Simulation summary

formula	space group	experiment	method	remark	formation energy [eV per atom]
β-Nb2N	-	formation enthalpy = -255.6 kJ/mol (298.15 K, combustion bomb calorimetry)	PBEsol	-	-1.11
In4Ga4S3Se5	P3m1, trigonal	-	r2SCAN+D3(BJ)	doubtful: it includes the strain energy of another functional's geometry	-0.67